Cr2S3 (R-3): calculated and measured properties

### Lattice constant a
| source | value | notes |
|---|---|---|
| PBEsol | 5.787 Å | calculated |
| LDA | 5.673 Å | calculated |
| experiment | 5.938 Å | rhombohedral |
| experiment | 5.939 Å | rhombohedral |
| experiment | 5.94 Å | - |
| experiment | 5.937 Å | β (hR10) |

### Lattice constant c
| source | value | notes |
|---|---|---|
| PBEsol | 16.26 Å | calculated |
| LDA | 15.96 Å | calculated |
| experiment | 16.67 Å | - |
| experiment | 16.65 Å | rhombohedral |
| experiment | 16.675 Å | rhombohedral |

### Highest zone-center phonon (calculated without LO-TO splitting)
| source | value | notes |
|---|---|---|
| LDA | 382.8 cm⁻¹ | calculated |
| MACE-MPA-0 (machine-learned potential) | 298.9 cm⁻¹ | calculated |
| experiment | 363.5 cm⁻¹ | powder, Raman |

### Band gap
| source | value | notes |
|---|---|---|
| r2SCAN | 0.77 eV | calculated |
| PW91 | 0.34 eV | calculated |
| AM05 | 0.18 eV | calculated |
| B3LYP | 1.66 eV | calculated |
| LDA | 0.00 eV | calculated |
| PBE | 0.24 eV | calculated |
| PBEsol | 0.25 eV | calculated |
| HSE06 | 1.27 eV | calculated |
| experiment | 0.98 eV | powder, UV-Vis absorption |

### Density
| source | value | notes |
|---|---|---|
| LDA | 4.484 g/cm³ | calculated |
| PBEsol | 4.227 g/cm³ | calculated |
| experiment | 3.77 g/cm³ | rhombohedral |